Simulation summary

[PET-OMat-S (machine-learned potential)] CdAlGaSe3Te (space group P1): enthalpy of formation = -0.64 eV/atom
[HSE06] CaCdOS (space group P63mc): atomic volume = 19.6 Å3/atom
[rSCAN] Zr3FeO (space group Pm-3m) (remark: not the ground state; doubtful: it includes the strain energy of another functional's geometry): enthalpy of formation = -1.06 eV/atom
[MACE-MPA-0 (machine-learned potential)] ordered In0.8Al0.2As (space group R3m): C44 = 18.94 GPa, Poisson's ratio from the Hill-averaged bulk and shear moduli = 0.323, Vickers hardness predicted by an empirical model = 3.324 GPa, vL (polycrystal) = 4.082 km s⁻¹, shear sound speed (polycrystalline) = 2.089 km s⁻¹, elastic-constant Debye temperature TD = 228.5 K
[optB88-vdW] Ba3HfZrTiO9 (space group P3m1), -1% biaxial strain in the (0001) plane: atomic volume = 14.1 Å3/atom
[r²SCAN50] stibnite Sb2S3 (space group Pnma), +4.5% biaxial strain in the (001) plane (remark: doubtful: the step to a band edge, which was taken from another method's bands, may not hold here): computed band gap = 3.59 eV [experiment: unstrained Sb2S3 (orthorhombic stibnite, Pnma): band gap = 1.7 eV (single crystal, optical absorption)]
[PBEsol] PtAu3 (space group Pmm2): electron-phonon interaction constant lambda = 0.172, 300 K electron mean free path = 22.61 nm
[PBEsol] YRu2Zn2C (space group P4/mmm): C33 = 241.8 GPa, C44 = 64.37 GPa, ħω_p (directional average) = 4.074 eV, ħω_p,ab = 4.243 eV, ωp ∥ c = 3.715 eV, ⟨ρλ⟩ (orientational average) = 14.99 10⁻¹⁶ Ω m²
[MACE-MPA-0 (machine-learned potential)] CdSiGeO5 (space group C2/c) (remark: doubtful: the cell is unstable against strain in DFT): B0 = 139 GPa
[PBEsol] Ti6SeO5 (space group P-62m), +2% biaxial strain in the (10-10) plane, other dimensions held (remark: without LO-TO splitting): ω_max(Γ) = 443 cm-1
[SG4] Ag8SF6 (space group R-3): B0 = 71 GPa
[PET-OMat-S (machine-learned potential)] Ca3PbS4 (space group P4/mmm) (remark: without LO-TO splitting): ω_max(Γ) = 269 cm-1